ZrPd2Ga (P63/mmc, hexagonal) by HSE06 → energy of formation -0.92 eV per atom
KTaAs2 (I-42d, tetragonal) by mTASK → calculated smallest direct gap 1.188 eV
NiIrCo2 (F222) by r²SCAN+rVV10 → net moment 1.38 μB per atom
Cs2Bi2O5 (P1), -0.75% uniaxial strain along [100] by GW (G0W0 from PBEsol) → calculated smallest direct gap 2.756 eV
magnesium silicon nitride (I-42d, tetragonal), at the lattice parameters of CdSiN2 by HSE06 → calculated smallest direct gap 4.844 eV [lab value: MgSiN2 (Pna21): smallest direct gap = 6.35 eV (film, optical transmittance)]
K3LuTa2O8 (P-3m1, trigonal), at the lattice parameters of K3LuV2O8 by r²SCAN+D3(BJ)-ATM (remark: without LO-TO splitting) → top optical phonon 959 cm⁻¹
Ag2CuAl (P4mm) by PBEsol → bulk modulus 125 GPa
VGaFe2 (P4/mmm, tetragonal), at the lattice parameters of VGaRu2 by r2SCAN (remark: doubtful) → net moment 0.78 μB per atom